First-principles data

formula	space group	system	theory	remark	result	lab value
rhombohedral NbSTe	R3m, no. 160	2D form, 2L	DFT (PBEsol)	doubtful	work function φ 4.94 eV	-
monoclinic Se₂S	C2, no. 5	-	PET-MAD-S 1.6+D3(BJ) (machine-learned potential)	doubtful: it relaxed to a cell whose proportions differ from the given one's by over 8%	mixing energy relative to Se and S in the P3121 structure 26.95 meV/atom	-
LuGa₃ intermetallic	-	(111) thin film, thickness ≈ 10 Å	DFT (PBEsol)	-	calculated band gap E_g 0.00 eV	-
tetragonal zinc lead oxide (Zn₃Pb₅O₈)	P4mm, no. 99	Sb at the Pb position (Sb_Pb) (site 1 of 5), sublattice concentration 1/10	PBE+D3(BJ)	-	a-axis lattice constant 4.018 Å; c lattice constant 18.10 Å; ⟨d⟩ from the doped site to its 4 NNs 2.116 Å; change in average atomic volume 0.093 %	-
(1 0 0) orthorhombic titanium monosilicide surface	Cmmm, no. 65	film thickness 7.2 Å	r2SCAN meta-GGA	-	average nearest-neighbor distance 2.630 Å; slab thickness d between the centres of the outermost atoms 5.518 Å; smallest interatomic separation 2.597 Å	-
Ga2PSb	Pmc21	-	DFT (PBE)	-	bulk elastic modulus 57 GPa	-
In2BiTe3	P-3m1	-	DFT (PBE)	doubtful: it includes the strain energy of another functional's geometry	ΔH_f -0.25 eV per atom	-
monoclinic Si₃CGe₂	Cm, no. 8	neutral Si monovacancy (V_Si) (next to 2 C), 30-atom supercell	DFT (PBEsol)	doubtful: the result may have an error that comes from the set-up or the analysis	average outward movement of the atoms coordinating the defect site 0.551 Å	-
LiAlO2	P41212	(001) surface, 4.7 Å film	HSE06 hybrid DFT	-	calculated band gap E_g 5.02 eV	-
trigonal zirconium tungsten carbide (ZrWC)	P3m1, no. 156	(112̄0) face, film thickness 4.7 Å	DFT (PBE)	-	work function φ 3.32 eV	-
hexagonal CoCu intermetallic	P6̄m2, no. 187	(112̄0) face, film thickness 4.9 Å	DFT (PBEsol)	-	average nearest-neighbor distance 2.349 Å; slab thickness d between the centres of the outermost atoms 3.644 Å; smallest interatomic separation 2.297 Å	-
gold	-	(311) thin film, thickness ≈ 12 Å, Fe substituted for the outermost Au	DFT (PBEsol)	-	magnetization M 0.67 μB/atom	-
Hf3S5Se	P3m1	Sb substituting for S (site 5 of 5), 1 in 20	PET-OMat-S+D3(BJ) (machine-learned potential)	-	substitutional energy 3.34 eV	-
iron disulfide	-	(001) thin film, thickness ≈ 8 Å	HSEsol	-	calculated band gap E_g 2.24 eV	-
(101̄0) hexagonal cadmium selenide surface	-	film thickness 7.6 Å	DFT-LDA	-	E_vac − E_VBM 6.00 eV	CdSe (P63mc): ionisation energy 6.62 eV (photoemission)
monoclinic Ag₂CuSn intermetallic	P2₁/m, no. 11	(0 1 0) face, film thickness 9.1 Å	DFT (PBEsol)	-	work function φ 4.54 eV	-
tetragonal ordered AlSb₀.₅As₀.₅	P4̄m2, no. 115	Pb at the Al position (Pb_Al), sublattice concentration 1/16	PBE+D3	doubtful: it includes the strain energy of another functional's geometry	substitutional energy 1.45 eV	-
Na3As-type sodium phosphide	-	-	DFT (PBEsol)	-	calculated largest eigenvalue gap in the neighborhood of the Fermi level 0.439 eV; calculated HOMO-LUMO gap 0.439 eV	-
(0 1 0) monoclinic V₂SbTeS surface	P2₁/m, no. 11	film thickness 11.6 Å	DFT (PBEsol)	-	surface energy γ 1.08 J/m2	-
RuCuAl4	P4/nmm	Pt substituting for Ru, 1 in 4	MACE-MPA-0 (machine-learned potential)	-	substitutional energy -1.53 eV	-
LaScBi2Al4O12	P-42m	-	DFT (PBEsol)	-	electron effective mass m* 0.43 m_0	-
fluorite-type niobium dihydride	-	neutral H monovacancy (V_H), niobium-rich, 48 atoms/cell	SevenNet-0 (machine-learned potential)	-	E_f -0.34 eV	-
(0 0 1) B31 nickel monosilicide surface	-	film thickness 8.3 Å	r2SCAN meta-GGA	-	work function φ 4.50 eV	NiSi (Pnma): work function 4.82 eV
rhombohedral NbTi₃CN₃	R3m, no. 160	neutral Ti antisite on the Nb site (Ti_Nb), 32-atom supercell, referenced to the pure elements	r2SCAN meta-GGA	doubtful: it includes the strain energy of another functional's geometry	E_f -1.32 eV	-